At the HSE06 with independent particles level, cubic CrNaCs2Cl6 in #225 shows a Abbe number on HSE06's bands of 29.1, an electronic permittivity by independent particles on HSE06's bands of 2.99 and an absorption coefficient at 193 nm on HSE06's bands of 63.10 per μm. According to HSE06 with independent particles, Na2MnO3 in C2/m has a Abbe number on HSE06's bands of 14.6, an electronic permittivity by independent particles on HSE06's bands of 4.26 and an absorption coefficient at 248 nm on HSE06's bands of 56.93 per μm. According to HSE06 with independent particles, Ruddlesden-Popper Sr2TiO4 in I4/mmm has a Abbe number on HSE06's bands of 26.0, an electronic permittivity by independent particles on HSE06's bands of 4.02 and an absorption coefficient at 193 nm on HSE06's bands of 45.16 per μm. In experiments on it, the electronic permittivity is 4.5 (powder, infrared reflectivity fit). According to HSE06 with independent particles, trigonal SnZr2O6 in #162 has a Abbe number on HSE06's bands of 35.4, an electronic permittivity by independent particles on HSE06's bands of 4.09 and an absorption coefficient at 193 nm on HSE06's bands of 54.67 per μm. According to HSE06 with independent particles, Gd2ZrO5 in Cmcm has a Abbe number on HSE06's bands of 44.4 and an electronic permittivity by independent particles on HSE06's bands of 3.48. At the HSE06 with independent particles level, rhombohedral MnNiF6 in #148 shows a Abbe number on HSE06's bands of 20.0, an electronic permittivity by independent particles on HSE06's bands of 2.89 and an absorption coefficient at 193 nm on HSE06's bands of 27.03 per μm. At the HSE06 with independent particles level, johannsenite (MnCaSi2O6) shows a Abbe number on HSE06's bands of 65.8, an electronic permittivity by independent particles on HSE06's bands of 2.83 and an absorption coefficient at 193 nm on HSE06's bands of 3.47 per μm. According to HSE06 with independent particles, orthorhombic TaTmCa2O6 in #44 has a Abbe number on HSE06's bands of 39.3, an electronic permittivity by independent particles on HSE06's bands of 3.53 and an absorption coefficient at 193 nm on HSE06's bands of 20.84 per μm. According to HSE06 with independent particles, trigonal GaSiO3 in #162 has a Abbe number on HSE06's bands of 45.6, an electronic permittivity by independent particles on HSE06's bands of 3.08 and an absorption coefficient at 248 nm on HSE06's bands of 0 per μm. According to HSE06 with independent particles, orthorhombic CrRb2O4 in #62 has a Abbe number on HSE06's bands of 22.5, an electronic permittivity by independent particles on HSE06's bands of 3.23 and an absorption coefficient at 193 nm on HSE06's bands of 49.78 per μm. According to HSE06 with independent particles, baddeleyite (ZrO2) has a Abbe number on HSE06's bands of 41.7, an electronic permittivity by independent particles on HSE06's bands of 4.27 and an absorption coefficient at 248 nm on HSE06's bands of 0 per μm. As measured, ZrO2 (phase not stated) has an electronic permittivity of 4.8 (from refractive index squared). According to HSE06 with independent particles, rhombohedral FeBiO3 has a Abbe number on HSE06's bands of 15.0, an electronic permittivity by independent particles on HSE06's bands of 5.73 and an absorption coefficient at 193 nm on HSE06's bands of 89.09 per μm. According to HSE06 with independent particles, tetragonal FeRb2F4 in #139 has a Abbe number on HSE06's bands of 85.7, an electronic permittivity by independent particles on HSE06's bands of 2.12 and an absorption coefficient at 193 nm on HSE06's bands of 0.63 per μm. According to HSE06 with independent particles, double perovskite Ba2NiMoO6 in Fm-3m has a Abbe number on HSE06's bands of 17.5, an electronic permittivity by independent particles on HSE06's bands of 5.06 and an absorption coefficient at 193 nm on HSE06's bands of 38.09 per μm. According to HSE06 with independent particles, cubic MoK3F6 in #225 has a Abbe number on HSE06's bands of 83.5, an electronic permittivity by independent particles on HSE06's bands of 2.03 and an absorption coefficient at 193 nm on HSE06's bands of 0.0431 per μm. At the HSE06 with independent particles level, rhombohedral TbLa3O6 in #148 shows a Abbe number on HSE06's bands of 41.5, an electronic permittivity by independent particles on HSE06's bands of 3.60 and an absorption coefficient at 193 nm on HSE06's bands of 15.91 per μm.